DFT results

- BSb, two-dimensional (2D) nanosheet: PET-OMat-S (machine-learned potential) (remark: without LO-TO splitting) highest Γ-point phonon frequency 695 cm-1
- rhombohedral NaLuS$_{2}$ [R$\bar{3}$m, No. 166], uniaxial strain ∥ [1$\bar{1}$00]: +4.5%, transverse dimensions constant: DFT-PBEsol (remark: without LO-TO splitting) highest Γ-point phonon frequency 271 cm-1
- tetragonal MnFePdNi$_{5}$ [P4/mmm, No. 123], under biaxial strain of -2.25% in the (001) plane: DFT-PBEsol strain perpendicular to the (001) plane 2.556 %
- Mo$_{2}$SSe$_{3}$, two-dimensional (2D) nanosheet, biaxial in-plane strain ε = +1.5%: PBE0@PBE (remark: doubtful) conduction band minimum below the vacuum level 3.72 eV
- cubic Tl$_{2}$TeCl$_{6}$ [Fm$\bar{3}$m, No. 225]: GLLB-SC theoretical direct band gap 3.747 eV
- CoRh [P-6m2]: SevenNet-0 (machine-learned potential) ΔH$_{f}$ 0.08 eV atom⁻¹
- VSnS4 [C2/m], +1.6% uniaxial strain along [001]: DFT (LDA) electronic DOS in a window of about ±0.2 eV centered on the Fermi energy 0.570 states/eV per atom, maximum local spin moment 0.000 μB, spin polarization P close to the Fermi level 23.31 %, elastic strain energy 2.004 meV per atom, uniaxial normal stress (compression negative) 2.054 GPa
- trigonal Co$_{2}$NiAl$_{3}$ [P$\bar{3}$m1, No. 164]: TPSS electronic DOS in a window of about ±0.2 eV centered on the Fermi energy 0.340 states/eV per atom, spin polarization P close to the Fermi level 42.19 %, maximum local spin moment 0.610 μB
- monoclinic LiV$_{2}$O$_{4}$ [P2$_{1}$/m, No. 11], -3% uniaxial strain parallel to [001]: PBE+rVV10L magnetic moment per atom 0.43 μB/atom
- Na4AuCuP2 [C2/m]: PBE+D3(BJ) (remark: doubtful) electron band mass 0.20 mₑ
- trigonal W$_{3}$NbS$_{4}$Te$_{4}$ [P3m1, No. 156]: PBE+D3(BJ) ΔH$_{f}$ -0.53 eV atom⁻¹
- cubic zinc-blende AlN, lattice fixed to that of GaN: SevenNet-l3i5+D3(BJ) (machine-learned potential) (remark: without LO-TO splitting) highest Γ-point phonon frequency 558 cm-1; vs experimental value: AlN (F-43m): highest zone-centre phonon = 646 cm⁻¹ (film, infrared spectroscopic ellipsometry)
- In3GaP2As2 [Cm]: WC (remark: doubtful: the gap is so narrow that the bands may be crossed or inverted) theoretical direct band gap 0.068 eV
- trigonal Al$_{2}$NP [P3m1, No. 156], (0001) plane strained biaxially by +2%, remaining dimensions unchanged: AM05 elastic strain energy 9.330 meV per atom, avg. in-plane stress (+ = tension) 4.874 GPa
- CaCo2Zn9 [P6/mmm]: DFT (LDA) theoretical band gap 0.00 eV
- rhombohedral Zn$_{3}$GaAlO$_{6}$ [R3m, No. 160], +1.5% uniaxial strain parallel to [0001]: DFT-PBEsol theoretical band gap 1.20 eV